First-principles data

1. Ni4CoSi10 (space group No. 87), P = 10 GPa: DFT-PBEsol volume 12.2 Å³ per atom
2. Al3AuLa (space group No. 107), P = 1.5 GPa: DFT (LDA) volume 19.6 Å³ per atom
3. Ni2PdIn3 (space group Cmmm): PET-OMAD-S (machine-learned potential) volume 17.9 Å³ per atom
4. Ni2YB2C (space group No. 139), ε_[001] = -3%, uniaxial: MACE-MPA-0 (machine-learned potential) volume 10.7 Å³ per atom
5. ZrAl2Ba3O8 (space group No. 8): DFT-PBEsol volume 13.2 Å³ per atom
6. Pb3HfZrTiO9 (space group P3m1), +1% biaxial strain in the (0001) plane: DFT-PBEsol volume 13.7 Å³ per atom
7. rutile-type SiO2: MACE-MPA-0 (machine-learned potential) volume 8.1 Å³ per atom [experiment: volume 7.76 Å³/atom (diffraction)]
8. PtSi (space group Pm-3m): PET-OMat-S (machine-learned potential) volume 14.5 Å³ per atom [experiment: PtSi (Pnma): volume 14.79 Å³/atom (diffraction)]
9. CuSbF2Br2 (space group No. 31): PBE+D3(BJ) volume 20.0 Å³ per atom
10. BiMn (space group No. 194), P = 3 GPa: MACE-MPA-0 (machine-learned potential) volume 21.7 Å³ per atom [experiment: BiMn (P63/mmc) at ambient pressure: volume 24.50 Å³/atom (diffraction)]
11. ZnCd2SeTe2 (space group No. 44), ε_biax = +1% in the (100) plane: DFT (LDA) volume 29.7 Å³ per atom
12. ordered Mg0.4Zn0.6O (space group No. 160), ε_biax = -2% in the (10-10) plane: rigid-ion Morse (force field) volume 11.6 Å³ per atom
13. In3Co4Au (space group No. 187), P = 7.5 GPa: DFT-PBEsol volume 15.2 Å³ per atom
14. β-MoB (space group Cmcm): PET-OMat-S (machine-learned potential) volume 10.4 Å³ per atom [experiment: MoB (I41/amd): volume 10.23 Å³/atom (diffraction)]
15. Ag10Cu2Sn3Sb (space group Pm), -0.8% uniaxial strain along [010]: MACE-MPA-0 (machine-learned potential) volume 18.7 Å³ per atom
16. CdCl2-type NiCl2, ε_biax = -1% in the (0001) plane: rev-vdW-DF2 volume 19.2 Å³ per atom [experiment: unstrained NiCl2 (R-3m): volume 20.31 Å³/atom (diffraction)]